When the cesium lithium scandium chloride Cs₂LiScCl₆ in #225 is calculated with PBE0, the calculated smallest valence-to-conduction band separation at the same k-point is 6.18 eV and the crystallographic density D_x is 3.20 g/cm³.

When the cesium thallium bismuth arsenide Cs₂TlBiAs₂ in #63 is calculated with r²SCAN+rVV10, the crystallographic density D_x is 6.63 g/cm³, the energy relative to competing phases is 85 meV per atom, the cohesive energy is 2.48 eV atom⁻¹ and the total density of states (TDOS) at E_F is 0.17 per eV per atom.

We ran HSE on the manganese iron oxide MnFe₂O₄ in #160 and found that its calculated smallest valence-to-conduction band separation at the same k-point is 2.16 eV, its crystallographic density D_x is 4.99 g/cm³ and its energy relative to competing phases is 32 meV per atom. In experiments on MnFe2O4 (spinel, Fd-3m), the density is 5 g/cm³ (X-ray density).

We ran r²SCAN on KMnF3 in I4/mcm and found that its mean atomic volume is 14.6 A^3/atom. In the lab, KMnF3 (Pm-3m) shows a volume of 14.70 Å³/atom (298 K, diffraction).

We ran HSE on the barium rhodium iridium nitride Ba₂RhIrN₂ in #136 and found that its calculated band gap E_g is 0.00 eV.

When the lutetium oxide Lu₂O₃ in #167 is calculated with GGA-PBE, the formation energy per atom is -3.48 eV atom⁻¹. When Lu2O3 (Ia-3) is measured, the formation enthalpy is -1878 kJ/mol, or -3.893 eV/atom (powder, 298 K, combustion calorimetry).

We ran DD-r²SCANH with spin-orbit coupling on Sr₂LuSbO₆ in #87 and found that its smallest vertical gap relative to the band gap E_g, both from DD-r2SCANH is 0.06 eV.

We ran GGA-PBE on Fe₃GeTe₂ in #194 and found that its total magnetic moment per atom is 1.05 μB per atom. In the lab, it shows a saturation moment per atom of 0.7391 μB (2 K, vibrating-sample magnetometry).

When Cs4IBr3 in Im-3m is calculated with HSE, the calculated smallest valence-to-conduction band separation at the same k-point is 5.33 eV.

When the lutetium gallium sulfide LuGaS₂ in #194 is calculated with HSE, the total magnetic moment per atom is 0.00 μB per atom.

When hexagonal Na₃P in #194 is calculated with LAK, the crystallographic density D_x is 1.85 g/cm³ and the energy relative to competing phases is -169 meV per atom. Measurements on it find a density of 1.74 g/cm³ (Na3As type, 298 K).

When the cesium palladium bromide Cs₂PdBr₄ in #139 is calculated with r²SCAN, the mean atomic volume is 43.0 A^3/atom.

When Cu2MgS2 in P-3m1 is calculated with HSE, the calculated band gap E_g is 2.17 eV.

We ran GGA-PBE on the Hf-Ta-Mo compound HfTaMo₂ in #225 and found that its formation energy per atom is -0.07 eV atom⁻¹.

We ran r²SCAN on the tantalum nickel silicide TaNi₂Si₂ in #139 and found that its mean atomic volume is 12.7 A^3/atom.

We ran r²SCAN on CuMn2O4H in C2/m and found that its mean atomic volume is 10.2 A^3/atom.

We ran r²SCAN+rVV10 on TlAs₂O₆ in #162 and found that its bulk modulus B_0 is 105 GPa.

When inverse spinel Co₂SnO₄ in #74 is calculated with r²SCAN, the site magnetic moment (max.) is 2.52 μB, the saturation magnetic polarisation J_s is 0.00 T and the energy of the lowest non-ferromagnetic order relative to the ferromagnetic state is -33 meV per magnetic atom. Experiment gives Co2SnO4 (alloy, Fd-3m) an ordered moment of 2.04 μB (for Co, 1.6 K, neutron powder diffraction).

We ran HSE on SrCO3 in R3m and found that its total magnetic moment per atom is 0.00 μB per atom.

We ran HSE on the cesium aluminum iodide CsAlI₄ in #14 and found that its formation energy per atom is -1.19 eV atom⁻¹.

When FeAlMoO6 in Immm is calculated with GGA-PBE, the formation energy per atom is -1.97 eV atom⁻¹.

We ran GGA-PBE on the mercury sulfide HgS in #154 and found that its crystallographic density D_x is 6.88 g/cm³, its energy relative to competing phases is -161 meV per atom and its cohesive energy is 1.77 eV atom⁻¹. In the lab, it shows a density of 8.1 g/cm³ (cinnabar). In the lab, HgS (phase not stated) shows a cohesive energy of 391 kJ/mol, or 2.03 eV per atom (heats of formation).

When the barium lanthanum scandium oxide BaLaSc₂O₅ in #123 is calculated with GGA-PBE, the crystallographic density D_x is 5.49 g/cm³, the energy relative to competing phases is 18 meV per atom, the cohesive energy is 6.55 eV atom⁻¹ and the total density of states (TDOS) at E_F is 0.21 per eV per atom.

We ran r²SCAN on the silver tin fluoride AgSnF₈ in #5 and found that its formation energy per atom is -1.72 eV atom⁻¹.

We ran r²SCAN on the barium cerium oxide Ba₂CeO₄ in #55 and found that its formation energy per atom is -3.25 eV atom⁻¹.

We ran r²SCAN+U on the strontium iron scandium oxide SrFeScO₄ in #12 and found that its total magnetic moment per atom is 0.00 μB per atom.

When the manganese boride Mn₃B₁₀ in #12 (double counting: fixed, kelvin: 600) is calculated with PBEsol+DMFT at 600 K with a fixed double counting, the relative DMFT spectral weight of the magnetic ions at the poorer gap edge (taken as 0 for no gap or a gap set by a wide band) is 0.0 % and the mean persistent Mn moment (DMFT) is 0.3 μB.

When BaAu2Se2 in I41/amd is calculated with PBEsol, harmonic, the lowest Γ-point optical phonon frequency (PBEsol, negative if imaginary) is 19 1/cm, the highest Γ-point phonon frequency without LO-TO splitting (PBEsol) is 243 1/cm, the lowest phonon frequency at cell-doubling q-points (PBEsol, negative if imaginary) is -11 1/cm, the largest imaginary phonon frequency from PBEsol (shown as negative, 0 if none) is -11 1/cm and the ω_max (PBEsol phonons) is 251 1/cm.

When ClO₂F in #19 is calculated with r²SCAN+D4, the calculated smallest valence-to-conduction band separation at the same k-point is 4.09 eV.

We ran HSE on the sodium strontium tungsten oxide Na₂Sr₂W₃O₁₂ in #155 and found that its formation energy per atom is -2.40 eV atom⁻¹.

We ran the learned potential PET-OMATPES, at its own relaxed structure and not DFT's on the lithium manganese fluoride LiMnF₄ in #13 and found that its MLIP-relaxed volume is 10.48 A^3/atom, its formation energy ΔE_f with structures relaxed and evaluated by a machine-learned interatomic potential is -2.994 eV atom⁻¹ and its ΔE_MLIP vs. competing phases (all phases MLIP-relaxed) is 14 meV per atom.

When the bismuth aluminum selenide BiAl₄Se₅ in #38 is calculated with r²SCAN+rVV10 (remark: the crystal is unstable), the reaction energy for release of solid selenium is 1.62 eV per Se atom.